Simulation summary

| Crystal | Space group | Case | Functional | Result | expt. |
|---|---|---|---|---|---|
| TiPt | R-3m | - | HSE06 | average DOS within approximately ±0.2 eV of the Fermi level 0.799 states/eV per atom; average band velocity magnitude at EF 4.996 10⁵ m/s | - |
| orthorhombic lead zirconium oxide (PbZrO3) | Amm2, #38 | +1.5% uniaxial strain along [001] | LDA+SOC | calculated bandgap energy 2.43 eV | - |
| rhombohedral CoLiSi2O6 | R3, #146 | - | GW (G0W0 from HSE06) | calculated bandgap energy 5.73 eV | - |
| rhombohedral SnSi8C | R3m, #160 | - | GGA-PBEsol | frequency of the lowest Γ-point optical mode (negative values denote imaginary frequencies) 52.31 cm⁻¹ | - |
| 8H-carborundum | - | -2.4% biaxial strain in the (11-20) plane, other dimensions held | r²SCAN | effective mass of electrons 0.37 m_0 | unstrained SiC (α, P63mc): electron mass = 0.6 m_e (averaged effective mass) |
| tetragonal LiClF | I4/mmm, #139 | - | BEEF-vdW | calculated Eg (direct) 1.604 eV | - |
| tetragonal vanadium(II) oxide (VO) | P4/nmm, #129 | - | OFR2 | average DOS within approximately ±0.2 eV of the Fermi level 0.690 states/eV per atom; average band velocity magnitude at EF 3.710 10⁵ m/s | - |
| monoclinic Hg4Ba3Ge2 | C2/m, #12 | - | LDA | calculated bandgap energy 0.00 eV | - |
| rhombohedral NbSnVS6 | R3, #146 | - | r2SCAN+D3(BJ) | average DOS within approximately ±0.2 eV of the Fermi level 0.492 states/eV per atom; spin polarization around the Fermi energy 49.49 %; largest on-site spin moment 1.361 Bohr magnetons | - |
| Rh3Ni3Ag2Al8 | P4/mmm | - | GGA-PBEsol | bulk modulus K 165 GPa | - |
| orthorhombic Sn2SrTe3 | Immm, #71 | - | GGA-PBEsol | formation enthalpy -0.74 eV/atom | - |
| rhombohedral Al3GaBAs5 | R3m, #160 | R3m order with 29% unlike pairs | r²SCAN | E − E(R3m order, 14% unlike pairs) 8.168 meV per atom | - |
| trigonal Ni2ZnBr6 | P-31m, #162 | - | HLE16 | magnetic moment 0.44 μB per atom | - |
| rhombohedral InB4P3As2 | R3m, #160 | - | rev-vdW-DF2 | spectral reflectance at 589 nm 30.37 %; real part of the complex refractive index at 589 nm 2.674; extinction coefficient k at 589 nm 1.365; real part of the complex refractive index at 193 nm 2.160; extinction coefficient k at 193 nm 2.738 | - |
| orthorhombic Ti2ZrBa3O9 | Amm2, #38 | at 12 GPa | HSE06 | calculated bandgap energy 3.67 eV | - |
| orthorhombic tungsten diphosphide | - | +2.25% shear strain between [001] and [100] | HSE06 | calculated bandgap energy 0.00 eV | unstrained WP2 (Cmc21): band gap = 0 eV (a metal, no gap) |
| Cs2KYBr6 | Fm-3m | +1.2% biaxial strain in the (001) plane | HSE06 | calculated Eg (direct) 5.409 eV; E(ε) − E(0) 1.174 meV per atom; ⟨σ∥⟩ (tension positive) 0.388 GPa | - |
| Sc6Al2O | Fm-3m | - | GGA-PBEsol | bulk modulus K 84 GPa | - |
| trigonal MoHfCN | P3m1, #156 | - | PET-OMat-S (machine-learned potential) | formation enthalpy -0.46 eV/atom | - |
| trigonal AlCuCo | P3m1, #156 | - | PBEsol+DMFT | largest lasting magnetic moment of any d shell in the paramagnetic regime 1.074 Bohr magnetons; largest instantaneous d-electron local moment 1.696 Bohr magnetons; effective mass enhancement 2.415 | - |
| cubic Pt3V | Pm-3m, #221 | +3% biaxial strain in the (001) plane | r²SCAN | average DOS within approximately ±0.2 eV of the Fermi level 0.930 states/eV per atom; spin polarization around the Fermi energy 54.98 %; largest on-site spin moment 1.665 Bohr magnetons; E(ε) − E(0) 24.33 meV per atom; ⟨σ∥⟩ (tension positive) 8.298 GPa | unstrained Pt3V (phase not stated): ordered moment = 1 μB (for V, 1.7 K, atomically ordered) |
| monoclinic Sn6Ru5Co | C2/m, #12 | -2.4% biaxial strain in the (001) plane | GGA-PBEsol | cell volume per atom 18.6 Å³ per atom | - |
| tetragonal PtBaSi3 | I4mm, #107 | - | WC | cell volume per atom 19.4 Å³ per atom | - |
| orthorhombic SnSi2O6 | C222, #21 | -1.2% biaxial strain in the (001) plane | r²SCAN | calculated Eg (direct) 3.954 eV | - |